First-principles data

Calculations on MgZrN2 (I41/amd) with r²SCAN yield a dominant Raman peak position (shifts > 50 cm⁻¹) of 534 1/cm, a Raman scattering efficiency of the strongest peak above 50 cm⁻¹ of 2663.5 10⁻⁹ per cm and steradian, a differential Raman cross-section per unit volume summed over all non-LO lines above 50 cm⁻¹ of 4200.2 10⁻⁹ per cm and steradian, a fraction of the total integrated Raman intensity in the strongest peak of 63 % and a maximum zone-center phonon frequency without the nonanalytic correction of 557 1/cm.
In the lab, YInO3 (P63cm) shows a highest zone-centre phonon of 611 cm⁻¹ (powder, 295 K, Raman). With r²SCAN, we obtain for YInO3 (P63cm) a dominant Raman peak position (shifts > 50 cm⁻¹) of 605 1/cm, a Raman scattering efficiency of the strongest peak above 50 cm⁻¹ of 154.5 10⁻⁹ per cm and steradian, a differential Raman cross-section per unit volume summed over all non-LO lines above 50 cm⁻¹ of 383.2 10⁻⁹ per cm and steradian, a fraction of the total integrated Raman intensity in the strongest peak of 40 % and a maximum zone-center phonon frequency without the nonanalytic correction of 640 1/cm.
Calculations on AsSe2 (C2) with r²SCAN yield a dominant Raman peak position (shifts > 50 cm⁻¹) of 107 1/cm, a Raman scattering efficiency of the strongest peak above 50 cm⁻¹ of 5626.0 10⁻⁹ per cm and steradian, a differential Raman cross-section per unit volume summed over all non-LO lines above 50 cm⁻¹ of 37267.3 10⁻⁹ per cm and steradian, a fraction of the total integrated Raman intensity in the strongest peak of 15 % and a maximum zone-center phonon frequency without the nonanalytic correction of 282 1/cm.